First-principles data

Q: What does PET-MAD-S 1.6 (machine-learned potential) give for W2MoO9 (#65) (+1.6% uniaxial strain along [001])?
A: The strain energy per atom is 5.756 meV/atom and the applied uniaxial stress (σ > 0 for tension) is 7.642 GPa.

Q: What does MS2 give for ordered Hf0.5Ti0.5O2 (#119) (at 10 GPa)?
A: The calculated band gap is 2.73 eV.
Measurements on Hf0.5Ti0.5O2 (orthorhombic, Pbcn) find an optical gap of 3.42 eV (film, annealed, indirect allowed transition, XPS Hf:Ti 0.38:0.62, optical absorption).

Q: What does GGA-PBEsol give for Nb2S5 (#139)?
A: The E_f is -0.49 eV/atom.

Q: What does GGA-PBEsol give for manganese arsenide (MnAs) (#194) (started as P63/mmc)?
A: The total magnetic moment per atom is 1.24 μ_B/atom.
Measurements on it find a saturation moment per atom of 1.7 μB (NiAs type, extrapolated to 0 K, magnetization).

Task: estimate the revPBE result for a nanosheet of ReSSe (on the lattice of WSSe).
Answer: electronic DOS in a window of about ±0.2 eV centered on the Fermi energy 1.102 states/eV per atom

Task: estimate the PET-MAD-S 1.6 (machine-learned potential) result for GaAl2N3 (P63mc).
Answer: E_f -1.32 eV/atom

Q: What does GGA-PBEsol give for a nanosheet of InGaSTe2 (remark: doubtful)?
A: The vacuum work function is 4.92 eV.

Task: estimate the rev-vdW-DF2 result for Sn2SiS4 (#14) (+1.5% uniaxial strain along [010]).
Answer: harmonic average of the effective mass of holes over crystal directions 1.270 m₀, strain energy per atom 0.362 meV/atom and applied uniaxial stress (σ > 0 for tension) 0.367 GPa

Task: estimate the SevenNet-0 (machine-learned potential) result for Ru (Fm-3m).
Answer: mean atomic volume 13.9 Å³/atom
When Ru (P63/mmc) is measured, the volume is 13.57 Å³/atom (diffraction).

Task: estimate the r²SCAN result for ordered Ge0.2Sn0.8S0.4Te0.6 (#107) (at 0.5 GPa).
Answer: relative change in volume ΔV/V0 -1.390 %

Q: What does r²SCAN give for GeY2O4 (#139)?
A: The electronic DOS in a window of about ±0.2 eV centered on the Fermi energy is 0.262 states/eV per atom.

Q: What does DFT-LDA give for TiSiN2O (#9) (at 4 GPa)?
A: The calculated band gap is 2.58 eV.

Task: estimate the PBE+D3(BJ) result for TiPtTe4 (#10) (at 2 GPa).
Answer: mean atomic volume 24.6 Å³/atom

Task: estimate the r²SCAN result for sodium lanthanum titanate (NaLaTi2O6) (#25) (at 10 GPa).
Answer: calculated band gap 2.61 eV

Q: What does PBE+D3(BJ) give for ZnSnO2 (#99) (remark: doubtful)?
A: The electron band mass is 0.32 m₀.

Q: What does GGA-PBE give for manganese tetraboride (MnB4) (#71) (spins alternating (001) planes)?
A: The total magnetic moment per atom is 0.00 μ_B/atom.

Task: estimate the GGA-PBEsol result for CdHg2Te3 (#5).
Answer: E_f -0.18 eV/atom

Task: estimate the DFT-LDA result for rock-salt VC (Fm-3m).
Answer: electronic DOS in a window of about ±0.2 eV centered on the Fermi energy 0.567 states/eV per atom, mean magnitude of the group velocity on the Fermi surface 4.641 10⁵ m/s, Hill-averaged shear modulus GH 243.6 GPa, Hill Young's modulus EH 593.1 GPa, stiffness matrix element C11 749.5 GPa and stiffness matrix element C12 149.8 GPa
When VC (Fm-3m) is measured, the shear modulus is 163 GPa (polycrystal, 298 K) and the Young's modulus is 422 GPa.

Q: What does PBE0@PBE give for cesium germanium iodide (CsGeI3) (#127)?
A: The calculated lowest direct band-gap energy E_dir is 1.785 eV.
Measurements on CsGeI3 (R3m) find a band gap of 1.63 eV.

Q: What does GGA-PBEsol give for NaSbTe2 (#166) (+1.2% uniaxial strain along [0001])?
A: The mean atomic volume is 31.1 Å³/atom.

Task: estimate the DFT-LDA result for Pb2HfNbO6 (#123).
Answer: electronic DOS in a window of about ±0.2 eV centered on the Fermi energy 0.353 states/eV per atom

Q: What does MS2 give for PtPdSi2 (#11)?
A: The electronic DOS in a window of about ±0.2 eV centered on the Fermi energy is 0.243 states/eV per atom.

Task: estimate the PBEsol+U result for SrMn2BiO6 (I4mm).
Answer: total magnetic moment per atom 0.70 μ_B/atom

Q: What does PBE+D3 give for Hg2H (P-3m1) (on the lattice of Ag2H)?
A: The electronic DOS in a window of about ±0.2 eV centered on the Fermi energy is 0.309 states/eV per atom and the mean magnitude of the group velocity on the Fermi surface is 11.14 10⁵ m/s.

Task: estimate the GGA-PBEsol result for FeB-type HfSi (Pnma) (+4.5% shear strain between [001] and [010]).
Answer: mean nearest-neighbor separation 2.535 Å, shortest Si–neighbor distance in the first coordination shell 2.405 Å and longest Si bond length in the first coordination shell 2.873 Å

Q: What does HSE06@PBE give for ordered In0.5Al0.25Ga0.25N (#8) (+1% biaxial strain in the (100) plane)?
A: The calculated lowest direct band-gap energy E_dir is 1.797 eV.

Q: What does GGA-PBEsol give for Ta2CSi (#166)?
A: The mean atomic volume is 13.8 Å³/atom.

Task: estimate the SevenNet-0 (machine-learned potential) result for ordered In0.25Ga0.75As0.5Sb0.5 (#35) (+2% biaxial strain in the (001) plane, other dimensions held).
Answer: lowest zone-center optical phonon frequency (negative if imaginary) 61.69 cm-1

Task: estimate the GFN1-xTB (tight binding) result for Ga3P2As (P3m1).
Answer: compression modulus 65 GPa

Q: What does PBE0@PBE give for Ba2BiTaO6 (R-3) (-1% uniaxial strain along [0001])?
A: The calculated lowest direct band-gap energy E_dir is 4.324 eV.
In the lab, Ba2BiTaO6 (R-3) shows a band gap of 3.2 eV (film, 40 nm, optical absorption).

Q: What does PET-OMat-S (machine-learned potential) give for ordered Ta0.5Nb0.5N (#174)?
A: The mean atomic volume is 11.7 Å³/atom.

Q: What does GGA-PBE give for InVO3 (#155)?
A: The E_f is -1.81 eV/atom.